* orthorhombic InScS3 in No. 70, temperature: 600, bands: hse06, carriers: holes, doping: 19: perturbation theory (r²SCAN) high-frequency dielectric constant ε∞ used in the AMSET calculation 7.1
* orthorhombic ordered Ba0.5Sr0.5Dy2O4 in No. 26: HSE06 hybrid DFT (remark: 4f levels left out) calculated E_gap 4.90 eV
* Ti5Si2N3 in R-3m, element: Si: r²SCAN, harmonic r2SCAN frequency of the lowest optical mode at Γ (negative values denote imaginary frequencies) 108 cm-1, max. phonon frequency at q = 0 (r2SCAN, without NAC) 593 cm-1, softest cell-doubling zone-boundary phonon in r2SCAN (imaginary frequencies given as negative) 60 cm-1, r2SCAN most negative phonon frequency (0 if no imaginary modes) 0 cm-1, r²SCAN maximum phonon frequency ω_max 606 cm-1, ⟨ωph⟩ (r2SCAN) 355 cm-1
* orthorhombic Y2Te3 in No. 70: r2SCAN meta-GGA bulk modulus B 33 GPa
* monoclinic OsTi5 (010) surface in No. 12: r2SCAN meta-GGA vacuum work function 4.38 eV
* Cu2S in P43212: HSE06 hybrid DFT cell volume per atom 15.1 Å^3/atom; vs measured: volume 15.02 Å³/atom (diffraction)
* orthorhombic ordered Mg0.5Cd0.25Zn0.25S (120) surface in No. 31: r2SCAN meta-GGA surface energy 0.54 J/m²
* cubic Al2Ti3O in No. 213: linear response in r²SCAN EPC constant λ 0.33